Q: What does HSE12s give for a sheet of WO2Cl2 (Cc) (1 layer)?
A: The calculated E_gap is 3.35 eV.
Experiment gives bulk WO2Cl2 (Cc) a band gap of 2.8 eV (UV-vis diffuse reflectance).

Task: estimate the BLYP result for the (10-10) surface of MnHfSb2 (P-3m1) (3.4 Å film).
Answer: calculated E_gap 0.00 eV

Task: estimate the TM result for PtTa2Te6 (P-1).
Answer: calculated E_gap 0.00 eV

Q: What does LDA give for monoclinic VSnS2Se2 (P2/m)?
A: The calculated E_gap is 0.00 eV.

Task: estimate the HSE result for Ti2ZnAl3 (P63/mmc).
Answer: calculated E_gap 0.00 eV

Task: estimate the LDA result for hexagonal IrRhZn4Si2 (P-6m2).
Answer: calculated E_gap 0.00 eV

Q: What does HSE give for monoclinic HfSnO4 (P2/c)?
A: The calculated E_gap is 5.26 eV.

Q: What does GGA-PBEsol give for a (110) film of YbIr (about 12 Å thick, with Ag for the outermost Ir) (remark: 4f levels left out)?
A: The calculated E_gap is 0.00 eV.

Task: estimate the HSE result for a (001) slab of tetragonal ordered SnS0.2Se0.8 (I4/mmm) (14.8 Å film).
Answer: calculated E_gap 0.24 eV

Q: What does r²SCAN give for a (100) slab of tetragonal Mg2Ru2P (P4/mbm) (6.0 Å film)?
A: The calculated E_gap is 0.00 eV.

Q: What does HSE give for a film, in (110) orientation, of Mg2Sc3Ni2 (about 11 Å thick (on the ordered crystal's own axes), with Cd for the outermost Mg)?
A: The calculated E_gap is 0.00 eV.

Task: estimate the GGA-PBEsol result for a (11-20) slab of rhombohedral HfInSe2 (R3m) (3.6 Å film).
Answer: calculated E_gap 0.00 eV

Task: estimate the HSE result for the (100) surface of SrNbO3 (Pnma) (8.5 Å film).
Answer: calculated E_gap 0.00 eV

Q: What does HSE give for a (11-20) slab of hexagonal Zr2Sn (P6_3/mmc) (10.0 Å film)?
A: The calculated E_gap is 0.00 eV.

Q: What does HSE12s give for the (100) surface of Pt2PdB (Cmcm) (8.4 Å film)?
A: The calculated E_gap is 0.00 eV.

Task: estimate the HSE result for a (010) slab of monoclinic Ba6O5F (C2/m) (5.8 Å film).
Answer: calculated E_gap 0.00 eV

Q: What does HSE give for the (0001) surface of La2Pd6B (P-3m1) (15.9 Å film)?
A: The calculated E_gap is 0.00 eV.

Task: estimate the LDA+U result for a sheet of Sn2NiF6 (P-3) (2 layers).
Answer: calculated E_gap 3.13 eV

Task: estimate the HISS+SOC result for a film, in (100) orientation, of Pd2ZnIn2 (about 10 Å thick (on the ordered crystal's own axes)).
Answer: calculated E_gap 0.00 eV

Q: What does HSE give for hexagonal Mg3Y3IrPt2 (P-62m)?
A: The calculated E_gap is 0.00 eV.

Q: What does r²SCAN give for a (110) slab of cubic InSnBi (F-43m) (7.8 Å film)?
A: The calculated E_gap is 0.00 eV.

Task: estimate the r2SCAN+D3(BJ) result for a (010) slab of orthorhombic TaNb2Mo2Si10 (Fmmm) (8.0 Å film).
Answer: calculated E_gap 0.00 eV

Q: What does HSE12s give for tetragonal Zr6PdIn (I4/mmm)?
A: The calculated E_gap is 0.00 eV.

Task: estimate the HSE06@PBE result for Rb4GeO4 (P-1).
Answer: calculated E_gap 4.23 eV

Q: What does HSE give for Ca2Ir2Al (Immm)?
A: The calculated E_gap is 0.00 eV.

Q: What does HSE give for a (11-20) slab of trigonal NiAuAgIn2 (P3m1) (4.4 Å film)?
A: The calculated E_gap is 0.00 eV.

Task: estimate the PBEsol+D3(BJ) result for orthorhombic CaMgSe2 (Amm2).
Answer: calculated E_gap 1.92 eV

Task: estimate the GW (G0W0@PBEsol) result for a (11-20) slab of rhombohedral Li4ZnN2 (R-3m) (3.6 Å film).
Answer: calculated E_gap 2.36 eV

Q: What does rev-vdW-DF2 give for a freestanding sheet of monoclinic ordered Hf0.5Ti0.5Se2 (C2/m) (1 layer)?
A: The calculated E_gap is 0.00 eV.

Task: estimate the r2SCANh result for Sc4Ga2Ge3O15 (Cc).
Answer: calculated E_gap 5.25 eV

Task: estimate the r²SCAN result for a (010) slab of monoclinic Ti2HgBr4 (C2/m) (8.6 Å film).
Answer: calculated E_gap 0.30 eV

Q: What does HSE give for a (110) slab of orthorhombic Y3AlN (Cmcm) (6.8 Å film)?
A: The calculated E_gap is 0.00 eV.